Relaxed structures from a DFT study of Cl on Sb's site in GaSb (F-43m)

They can include metastable forms, forms that only their symmetry keeps from distorting, and reference structures, such as a clean host or a free molecule. Many lattices were held, and may come from another functional.

A supercell with the defect (1 Cl, 32 Ga and 31 Sb atoms, charge +2), relaxed in r2SCAN:
64
Lattice="0 12.2716 0 -12.2716 0 0 0 0 12.2716" pbc="T T T"
Ga -12.262 6.171 0.01
Ga -6.102 12.264 0.004
Cl -10.74 1.227 1.536
Sb -4.601 1.535 1.535
Sb -1.558 4.626 1.494
Sb -10.737 7.687 1.536
Sb -4.601 7.683 1.535
Sb -7.66 10.725 1.494
Sb -7.642 4.627 1.575
Sb -1.544 10.724 1.575
Ga -6.116 3.057 3.073
Ga -3.087 6.147 3.088
Ga -9.211 6.17 3.06
Ga -6.141 9.206 3.079
Ga -0.013 9.177 3.082
Ga -9.166 12.166 3.106
Ga -3.1 12.265 3.065
Ga -0.227 3.276 3.296
Sb -1.568 1.483 4.638
Sb -7.697 1.552 4.574
Sb -10.696 4.625 4.627
Sb -4.61 4.602 4.609
Sb -7.668 7.67 4.604
Sb -1.546 7.665 4.616
Sb -10.777 10.725 4.611
Sb -4.608 10.732 4.607
Ga -6.133 6.143 6.138
Ga -9.193 9.206 6.131
Ga -3.076 9.204 6.145
Ga -6.151 12.265 6.12
Ga -9.198 3.056 6.155
Ga -3.085 3.083 6.154
Ga -0.018 6.146 6.156
Ga -12.267 12.264 6.169
Sb -10.737 1.535 7.671
Sb -4.6 1.52 7.669
Sb -7.662 4.6 7.661
Sb -1.539 4.601 7.68
Sb -10.737 7.682 7.67
Sb -4.601 7.669 7.671
Sb -7.664 10.731 7.663
Sb -1.538 10.732 7.677
Ga -6.116 3.082 9.185
Ga -0.003 3.057 9.186
Ga -9.183 6.147 9.183
Ga -3.069 6.143 9.202
Ga -6.126 9.204 9.196
Ga -0.01 9.205 9.209
Ga -9.207 12.263 9.172
Ga -3.05 12.266 9.22
Sb -7.633 1.482 10.703
Sb -10.776 4.627 10.713
Sb -4.591 4.599 10.732
Sb -7.655 7.664 10.725
Sb -1.534 7.669 10.737
Sb -10.697 10.723 10.729
Sb -4.593 10.732 10.733
Sb -1.503 1.551 10.767
Ga -8.971 3.279 12.041
Ga -0.037 12.163 12.235
Ga -3.084 3.056 12.268
Ga -6.113 6.146 12.253
Ga -9.19 9.175 12.259
Ga -3.063 9.205 12.262

A supercell with the defect (1 Cl, 108 Ga and 107 Sb atoms, charge +2), relaxed in r2SCAN:
216
Lattice="0 18.4074 0 -18.4074 0 0 0 0 18.4074" pbc="T T T"
Ga -3.099 3.054 0.002
Ga -6.136 6.137 0
Ga -18.398 6.178 0.006
Ga -3.068 9.209 0
Ga -12.264 12.266 0
Ga -9.198 15.334 0
Ga -12.229 18.401 0.001
Cl -16.787 1.286 1.446
Sb -10.717 1.533 1.53
Sb -4.624 1.534 1.539
Sb -7.67 4.605 1.534
Sb -1.562 4.63 1.495
Sb -16.874 7.701 1.534
Sb -10.738 7.669 1.535
Sb -4.608 7.677 1.531
Sb -13.802 10.739 1.535
Sb -7.67 10.74 1.533
Sb -1.538 10.74 1.535
Sb -16.874 13.789 1.534
Sb -10.738 13.805 1.532
Sb -4.599 13.809 1.536
Sb -13.788 16.852 1.491
Sb -7.67 16.87 1.534
Sb -13.79 4.614 1.572
Sb -1.535 16.867 1.576
Ga -12.239 3.058 3.066
Ga -6.148 3.075 3.075
Ga -9.203 6.138 3.066
Ga -15.345 6.179 3.058
Ga -3.089 6.159 3.092
Ga -12.268 9.207 3.065
Ga -6.142 9.207 3.074
Ga -0.008 9.22 3.076
Ga -15.335 12.265 3.071
Ga -9.204 12.272 3.07
Ga -3.077 12.266 3.068
Ga -12.264 15.332 3.08
Ga -6.14 15.335 3.066
Ga -0.007 15.296 3.073
Ga -15.278 18.3 3.107
Ga -9.195 18.402 3.072
Ga -3.109 18.404 3.063
Ga -0.242 3.296 3.311
Sb -7.672 1.533 4.605
Sb -1.571 1.486 4.641
Sb -13.83 1.559 4.575
Sb -16.833 4.631 4.631
Sb -10.735 4.604 4.605
Sb -4.614 4.606 4.608
Sb -13.8 7.675 4.608
Sb -7.674 7.67 4.603
Sb -1.54 7.684 4.608
Sb -16.874 10.74 4.606
Sb -10.738 10.737 4.602
Sb -4.611 10.739 4.607
Sb -13.806 13.802 4.602
Sb -7.673 13.805 4.603
Sb -1.548 13.789 4.614
Sb -16.916 16.865 4.6
Sb -10.737 16.873 4.601
Sb -4.612 16.864 4.611
Ga -6.142 0 6.139
Ga -9.204 3.066 6.138
Ga -12.269 6.136 6.137
Ga -6.145 6.144 6.145
Ga -15.34 9.209 6.137
Ga -9.205 9.206 6.138
Ga -3.079 9.213 6.147
Ga -12.268 12.27 6.139
Ga -6.142 12.274 6.14
Ga -0.001 12.266 6.144
Ga -15.329 15.34 6.134
Ga -9.204 15.337 6.14
Ga -3.074 15.333 6.141
Ga -12.289 18.396 6.119
Ga -15.341 3.055 6.168
Ga -3.094 3.091 6.163
Ga -0.023 6.16 6.158
Ga -18.401 18.402 6.176
Sb -16.878 1.534 7.692
Sb -10.754 1.532 7.655
Sb -4.612 1.528 7.68
Sb -13.803 4.603 7.672
Sb -7.674 4.601 7.672
Sb -1.539 4.607 7.683
Sb -16.87 7.677 7.677
Sb -10.738 7.669 7.671
Sb -4.608 7.672 7.677
Sb -13.805 10.737 7.67
Sb -7.672 10.737 7.672
Sb -1.539 10.739 7.679
Sb -16.876 13.808 7.667
Sb -10.737 13.803 7.671
Sb -4.609 13.804 7.677
Sb -13.808 16.873 7.671
Sb -7.673 16.873 7.672
Sb -1.543 16.863 7.679
Ga -9.211 0.001 9.196
Ga -3.071 0 9.209
Ga -12.269 3.066 9.202
Ga -6.141 3.073 9.209
Ga -0.007 3.075 9.216
Ga -15.339 6.137 9.205
Ga -9.203 6.139 9.205
Ga -3.076 6.146 9.214
Ga -12.269 9.206 9.203
Ga -6.14 9.208 9.208
Ga -0.006 9.207 9.211
Ga -15.336 12.274 9.2
Ga -9.203 12.271 9.205
Ga -3.072 12.274 9.209
Ga -12.267 15.336 9.203
Ga -6.14 15.341 9.207
Ga 0.002 15.335 9.208
Ga -15.335 18.402 9.212
Sb -13.802 1.533 10.736
Sb -7.671 1.531 10.738
Sb -1.537 1.533 10.74
Sb -16.873 4.605 10.739
Sb -10.736 4.6 10.735
Sb -4.604 4.601 10.741
Sb -13.804 7.669 10.735
Sb -7.671 7.67 10.739
Sb -1.535 7.671 10.746
Sb -16.873 10.74 10.739
Sb -10.737 10.737 10.737
Sb -4.604 10.738 10.74
Sb -13.805 13.804 10.736
Sb -7.671 13.804 10.739
Sb -1.535 13.805 10.741
Sb -16.874 16.87 10.738
Sb -10.736 16.872 10.736
Sb -4.603 16.873 10.74
Ga -12.267 0 12.265
Ga -6.129 0 12.277
Ga -15.332 3.073 12.26
Ga -9.199 3.072 12.267
Ga -3.07 3.067 12.27
Ga -18.405 6.137 12.272
Ga -12.263 6.142 12.264
Ga -6.136 6.139 12.271
Ga -15.334 9.204 12.268
Ga -9.201 9.207 12.269
Ga -3.07 9.207 12.274
Ga -12.268 12.271 12.268
Ga -6.137 12.271 12.271
Ga -0.002 12.272 12.272
Ga -15.34 15.335 12.266
Ga -9.201 15.339 12.269
Ga -3.072 15.337 12.272
Ga -0.004 18.402 12.263
Sb -16.869 1.532 13.786
Sb -10.729 1.528 13.798
Sb -4.589 1.534 13.818
Sb -13.8 4.602 13.796
Sb -7.667 4.601 13.805
Sb -1.537 4.603 13.803
Sb -16.873 7.669 13.807
Sb -10.734 7.671 13.803
Sb -4.602 7.669 13.807
Sb -13.804 10.737 13.802
Sb -7.669 10.737 13.805
Sb -1.534 10.738 13.807
Sb -16.871 13.806 13.806
Sb -10.735 13.803 13.803
Sb -4.603 13.803 13.805
Sb -13.796 16.863 13.795
Sb -7.667 16.872 13.804
Sb -1.533 16.874 13.805
Ga -9.196 0 15.335
Ga -18.405 3.057 15.307
Ga -12.248 3.085 15.317
Ga -6.135 3.067 15.336
Ga -15.316 6.146 15.329
Ga -9.196 6.143 15.331
Ga -3.069 6.135 15.337
Ga -18.404 9.207 15.337
Ga -12.262 9.21 15.331
Ga -6.135 9.206 15.337
Ga -15.339 12.266 15.332
Ga -9.2 12.271 15.336
Ga -3.071 12.27 15.336
Ga -12.266 15.334 15.335
Ga -6.135 15.336 15.335
Ga -0.013 15.332 15.332
Ga -15.34 18.401 15.298
Ga -3.053 18.398 15.354
Sb -13.77 1.484 16.839
Sb -7.668 1.533 16.871
Sb -1.507 1.558 16.898
Sb -16.911 4.614 16.858
Sb -10.727 4.602 16.869
Sb -4.604 4.603 16.871
Sb -13.802 7.68 16.871
Sb -7.666 7.669 16.873
Sb -1.539 7.674 16.868
Sb -16.874 10.739 16.87
Sb -10.733 10.737 16.872
Sb -4.602 10.737 16.873
Sb -13.794 13.789 16.863
Sb -7.668 13.804 16.873
Sb -1.534 13.802 16.875
Sb -16.831 16.852 16.857
Sb -10.726 16.863 16.864
Sb -4.603 16.874 16.875
Ga -15.16 3.215 18.228
Ga -0.04 18.299 18.346
Ga -9.191 3.073 18.4
Ga -12.259 6.146 18.385
Ga -15.331 9.22 18.399
Ga -9.199 9.204 18.402
Ga -6.132 12.274 18.404
Ga -0.004 12.265 18.403
Ga -15.332 15.297 18.4
Ga -3.067 15.341 18.396
Ga -6.144 18.402 18.403

A supercell with the defect (1 Cl, 108 Ga and 107 Sb atoms, charge +2), relaxed in r2SCAN:
216
Lattice="0 18.4074 0 -18.4074 0 0 0 0 18.4074" pbc="T T T"
Ga -3.099 3.055 0.001
Ga -6.135 6.137 0.001
Ga -18.399 6.181 0.007
Ga -3.069 9.208 0.002
Ga -12.262 12.266 -0.002
Ga -9.198 15.335 0.001
Ga -12.229 18.402 0.004
Cl -16.874 1.248 1.534
Sb -10.716 1.534 1.53
Sb -4.624 1.534 1.539
Sb -7.67 4.605 1.534
Sb -1.559 4.626 1.495
Sb -16.874 7.702 1.534
Sb -10.735 7.673 1.536
Sb -4.605 7.673 1.533
Sb -13.802 10.74 1.534
Sb -7.67 10.739 1.534
Sb -1.538 10.74 1.535
Sb -16.874 13.791 1.534
Sb -10.739 13.807 1.532
Sb -4.601 13.807 1.537
Sb -13.795 16.857 1.493
Sb -7.67 16.87 1.534
Sb -13.781 4.626 1.573
Sb -1.545 16.857 1.576
Ga -12.239 3.055 3.066
Ga -6.148 3.074 3.075
Ga -9.203 6.137 3.066
Ga -15.347 6.181 3.06
Ga -3.086 6.155 3.093
Ga -12.27 9.208 3.065
Ga -6.141 9.205 3.073
Ga -0.008 9.22 3.076
Ga -15.336 12.266 3.071
Ga -9.205 12.273 3.07
Ga -3.076 12.266 3.069
Ga -12.267 15.335 3.079
Ga -6.141 15.335 3.066
Ga -0.008 15.297 3.076
Ga -15.295 18.297 3.112
Ga -9.195 18.402 3.072
Ga -3.109 18.402 3.063
Ga -0.223 3.27 3.29
Sb -7.672 1.533 4.606
Sb -1.572 1.485 4.64
Sb -13.835 1.557 4.573
Sb -16.835 4.626 4.627
Sb -10.736 4.603 4.605
Sb -4.614 4.604 4.609
Sb -13.8 7.676 4.608
Sb -7.674 7.67 4.603
Sb -1.54 7.683 4.608
Sb -16.874 10.74 4.606
Sb -10.738 10.737 4.602
Sb -4.61 10.737 4.606
Sb -13.806 13.802 4.602
Sb -7.673 13.805 4.603
Sb -1.547 13.788 4.615
Sb -16.916 16.857 4.613
Sb -10.738 16.874 4.6
Sb -4.613 16.863 4.612
Ga -6.142 0 6.139
Ga -9.204 3.066 6.138
Ga -12.269 6.136 6.137
Ga -6.145 6.144 6.144
Ga -15.341 9.208 6.137
Ga -9.205 9.206 6.137
Ga -3.079 9.212 6.147
Ga -12.268 12.27 6.138
Ga -6.141 12.273 6.139
Ga -0.001 12.266 6.144
Ga -15.328 15.335 6.139
Ga -9.204 15.337 6.139
Ga -3.073 15.333 6.141
Ga -12.289 18.397 6.117
Ga -15.341 3.055 6.167
Ga -3.093 3.087 6.161
Ga -0.025 6.155 6.154
Ga -18.403 18.402 6.177
Sb -16.878 1.534 7.692
Sb -10.754 1.532 7.655
Sb -4.612 1.527 7.68
Sb -13.803 4.603 7.672
Sb -7.674 4.601 7.672
Sb -1.541 4.604 7.682
Sb -16.872 7.673 7.673
Sb -10.738 7.67 7.67
Sb -4.608 7.672 7.676
Sb -13.806 10.737 7.67
Sb -7.672 10.737 7.671
Sb -1.538 10.737 7.678
Sb -16.876 13.807 7.669
Sb -10.738 13.803 7.67
Sb -4.608 13.803 7.676
Sb -13.808 16.874 7.671
Sb -7.673 16.872 7.672
Sb -1.544 16.863 7.681
Ga -9.211 0.001 9.196
Ga -3.071 0 9.21
Ga -12.268 3.066 9.202
Ga -6.141 3.073 9.209
Ga -0.007 3.074 9.216
Ga -15.34 6.137 9.203
Ga -9.203 6.139 9.204
Ga -3.077 6.144 9.212
Ga -12.269 9.206 9.202
Ga -6.139 9.208 9.207
Ga -0.005 9.205 9.209
Ga -15.337 12.273 9.201
Ga -9.202 12.272 9.204
Ga -3.071 12.273 9.209
Ga -12.267 15.337 9.203
Ga -6.139 15.34 9.207
Ga 0.001 15.335 9.208
Ga -15.335 18.402 9.212
Sb -13.803 1.533 10.736
Sb -7.67 1.531 10.738
Sb -1.538 1.533 10.74
Sb -16.874 4.605 10.738
Sb -10.736 4.601 10.734
Sb -4.604 4.601 10.742
Sb -13.805 7.67 10.734
Sb -7.67 7.67 10.738
Sb -1.535 7.67 10.742
Sb -16.874 10.739 10.738
Sb -10.737 10.737 10.736
Sb -4.603 10.737 10.74
Sb -13.805 13.805 10.735
Sb -7.67 13.804 10.738
Sb -1.535 13.805 10.741
Sb -16.874 16.87 10.738
Sb -10.736 16.872 10.735
Sb -4.604 16.872 10.741
Ga -12.268 0 12.264
Ga -6.128 0.001 12.278
Ga -15.332 3.074 12.258
Ga -9.198 3.073 12.266
Ga -3.07 3.066 12.272
Ga -12.262 6.144 12.262
Ga -6.136 6.139 12.271
Ga 0.002 6.137 12.271
Ga -15.334 9.205 12.266
Ga -9.199 9.208 12.267
Ga -3.069 9.206 12.273
Ga -12.267 12.273 12.266
Ga -6.136 12.272 12.27
Ga -0.002 12.273 12.273
Ga -15.34 15.335 12.266
Ga -9.2 15.34 12.268
Ga -3.072 15.337 12.272
Ga -0.004 18.402 12.263
Sb -16.869 1.534 13.784
Sb -10.728 1.527 13.796
Sb -4.587 1.532 13.822
Sb -13.8 4.604 13.794
Sb -7.666 4.601 13.804
Sb -1.537 4.603 13.804
Sb -16.875 7.673 13.803
Sb -10.732 7.672 13.8
Sb -4.602 7.67 13.806
Sb -13.802 10.737 13.798
Sb -7.668 10.737 13.805
Sb -1.534 10.737 13.806
Sb -16.871 13.807 13.807
Sb -10.732 13.803 13.8
Sb -4.602 13.803 13.806
Sb -13.796 16.863 13.796
Sb -7.667 16.872 13.804
Sb -1.532 16.874 13.806
Ga -9.197 0 15.335
Ga -12.246 3.087 15.313
Ga -6.134 3.066 15.336
Ga 0.002 3.055 15.307
Ga -9.194 6.144 15.33
Ga -3.07 6.136 15.337
Ga -15.314 6.155 15.321
Ga -18.405 9.208 15.337
Ga -12.26 9.212 15.328
Ga -6.134 9.206 15.337
Ga -15.338 12.266 15.33
Ga -9.198 12.273 15.335
Ga -3.07 12.27 15.336
Ga -12.265 15.333 15.333
Ga -6.135 15.337 15.335
Ga -0.011 15.335 15.335
Ga -15.343 18.402 15.297
Ga -3.05 18.397 15.357
Sb -13.769 1.485 16.837
Sb -16.913 4.626 16.849
Sb -7.668 1.533 16.871
Sb -1.505 1.557 16.903
Sb -10.726 4.604 16.868
Sb -4.604 4.603 16.871
Sb -13.801 7.683 16.868
Sb -7.666 7.67 16.873
Sb -1.54 7.676 16.868
Sb -16.874 10.74 16.87
Sb -10.73 10.737 16.87
Sb -4.602 10.737 16.874
Sb -13.793 13.788 16.861
Sb -7.667 13.805 16.873
Sb -1.534 13.802 16.874
Sb -16.832 16.857 16.863
Sb -10.728 16.863 16.864
Sb -4.603 16.874 16.876
Ga -15.116 3.27 18.184
Ga -9.19 3.074 18.399
Ga -12.253 6.155 18.382
Ga -15.33 9.22 18.398
Ga -9.198 9.205 18.402
Ga -6.133 12.273 18.404
Ga -0.003 12.266 18.404
Ga -15.331 15.297 18.399
Ga -3.071 15.335 18.396
Ga -0.044 18.297 18.363
Ga -6.144 18.402 18.403

A supercell with the defect (1 Cl, 32 Ga and 31 Sb atoms, charge +2), relaxed in HSE06 with r2SCAN's correction to the forces for the k-mesh:
64
Lattice="0 12.2056 0 -12.2056 0 0 0 0 12.2056" pbc="T T T"
Ga -12.2 6.139 0.006
Ga -6.073 12.198 0.007
Cl -10.68 1.181 1.525
Sb -4.577 1.527 1.525
Sb -1.556 4.608 1.484
Sb -10.68 7.641 1.525
Sb -4.577 7.641 1.525
Sb -7.619 10.662 1.486
Sb -7.598 4.608 1.567
Sb -1.535 10.662 1.565
Ga -9.161 6.139 3.045
Ga -3.081 12.198 3.045
Ga -6.084 3.039 3.057
Ga -3.074 6.117 3.07
Ga -0.012 9.124 3.063
Ga -6.105 9.155 3.061
Ga -9.113 12.09 3.093
Ga -0.25 3.285 3.301
Sb -7.656 1.542 4.55
Sb -1.564 1.477 4.616
Sb -10.638 4.608 4.607
Sb -4.584 4.577 4.582
Sb -7.626 7.631 4.579
Sb -1.538 7.625 4.59
Sb -10.719 10.662 4.586
Sb -4.582 10.677 4.58
Ga -9.149 3.039 6.122
Ga -3.072 3.067 6.123
Ga -6.101 6.109 6.105
Ga -0.018 6.117 6.125
Ga -9.145 9.155 6.101
Ga -3.06 9.156 6.111
Ga -12.2 12.198 6.133
Ga -6.117 12.2 6.089
Sb -10.68 1.527 7.628
Sb -4.577 1.516 7.628
Sb -7.623 4.577 7.621
Sb -1.53 4.577 7.636
Sb -10.68 7.641 7.628
Sb -4.577 7.629 7.628
Sb -7.625 10.677 7.623
Sb -1.529 10.677 7.633
Ga -0.005 3.039 9.136
Ga -6.083 3.067 9.135
Ga -9.136 6.117 9.132
Ga -6.095 9.156 9.146
Ga -9.161 12.198 9.125
Ga -3.054 6.109 9.152
Ga -0.01 9.155 9.156
Ga -3.038 12.2 9.168
Sb -7.589 1.477 10.641
Sb -10.722 4.608 10.649
Sb -1.498 1.542 10.707
Sb -4.57 4.577 10.675
Sb -7.615 7.625 10.667
Sb -1.528 7.631 10.677
Sb -10.64 10.662 10.67
Sb -4.572 10.677 10.676
Ga -8.905 3.285 11.956
Ga -3.07 3.039 12.201
Ga -6.081 6.117 12.188
Ga -9.143 9.124 12.194
Ga -3.05 9.155 12.196
Ga -0.042 12.09 12.164
